Compound; Space group; experiment; Functional; Cell volume per atom [Å³/atom]
β-V3S; -; V3S (I-42m): volume 12.86 Å³/atom (diffraction); DFT-r2SCAN; 12.4
Tl3NbSe4; Pmn21; -; r2SCAN+rVV10; 34.0
Ag5PS4Cl2; Amm2; volume 21.53 Å³/atom (diffraction); DFT-r2SCAN; 21.5
CaTiGe2O7; C2; -; DFT-r2SCAN; 12.4
GaS (gallium monosulfide); C2/m; GaS (P63/mmc): volume 21.57 Å³/atom (diffraction); r2SCAN+rVV10; 21.8
Ba(N3)Cl; P21/m; -; DFT-r2SCAN; 19.4
Au2O(SeO3)2; Pba2; volume 14.18 Å³/atom (diffraction); r2SCAN+rVV10; 14.3
NbO2; P21/c; NbO2 (I41/a): volume 11.71 Å³/atom (diffraction); DFT-r2SCAN; 12.1
Sr4Bi6O19; I23; -; DFT-r2SCAN; 15.8
Lu3Y13O24; C2; -; DFT-r2SCAN; 14.7
SrZrSe3 (strontium zirconium selenide); Pnma; -; r2SCAN+rVV10; 25.8
BiAu3O6; C2/m; -; DFT-r2SCAN; 14.6